Computed values

According to GGA-PBEsol, Al2GaAs3 (space group #156) ((10-10) biaxial strain, ε = +2%) has an atomic volume of 23.5 Å3/atom. According to TASK, AsSeBr (space group #11) has a theoretical bandgap energy of 1.57 eV. Experiment gives unstrained CdCN2 (R-3m) a volume of 13.10 Å³/atom (diffraction). According to optB86b-vdW, CdCN2 (space group #166) (uniaxially strained by +1.5% along [11-20]) has an atomic volume of 13.4 Å3/atom. At the PET-OMAD-S (machine-learned potential) level, Pt2P3N (space group P21) shows a formation enthalpy of -0.46 eV atom⁻¹. At the HSE06 hybrid DFT level, Y3LuB4 (space group Cm) (+1.6% biaxial strain in the (001) plane) shows an atomic volume of 18.4 Å3/atom. As measured, unstrained CrSi2 (P6422) has a highest zone-centre phonon of 456 cm⁻¹ (single crystal, 295 K, circularly polarised Raman). At the PET-OMat-S (machine-learned potential) level, CrSi2 (space group #70) (+3% (001) biaxial strain, out-of-plane dimension fixed) (remark: without LO-TO splitting) shows a highest optical phonon frequency at Γ of 457 cm^-1. At the HSE06 hybrid DFT level, Ac4SeS3Te2 (space group #8) shows a ΔH_mix relative to Ac2S2Te (P-3m1) and Ac2Se2Te (P-3m1) of 6.182 meV/atom and an orientationally averaged effective hole mass (harmonic average) of 0.495 m0. According to r²SCAN+D3(BJ), TaTe2H (space group #160) has a formation enthalpy of -0.47 eV atom⁻¹. At the PET-OMat-S (machine-learned potential) level, Zn3Pd2NiSc6 (space group #65) shows an incompressibility of 86 GPa. At the DFT-LDA level, Mo2LaSi2C (space group #123) shows a formation enthalpy of -0.54 eV atom⁻¹. According to EAM (force field), Ta4W5 (space group #12) has a Hill-averaged shear modulus G_H of 109.8 GPa, an isotropic Young's modulus in the Voigt–Reuss–Hill (VRH) scheme of 286.9 GPa, a Poisson's ratio ν_H in the Hill approximation of 0.307, a longitudinal wave velocity of the polycrystalline aggregate of 4.657 km/s, a transverse elastic wave velocity in the polycrystal of 2.459 km/s and a Θ_D (elastic) of 320.2 K. At the DFT-LDA level, MgAg2TiSe4 (space group I-4) shows an atomic volume of 24.7 Å3/atom. At the GGA-PBEsol level, Be6S5O (space group P31m) (+1.6% biaxial strain in the (0001) plane) shows an atomic volume of 13.1 Å3/atom. At the r²SCAN+D3(BJ)-ATM level, ordered Ta0.75Nb0.25W (space group #65) shows a theoretical bandgap energy of 0.00 eV. At the evGW0@r²SCAN level, In2AgAsS2 (space group #119) shows a theoretical direct band gap of 0.616 eV. According to PET-OMat-S (machine-learned potential), Mg2CdSe2Te (space group Cmc21) (-2% uniaxial strain along [100]) has an atomic volume of 29.8 Å3/atom.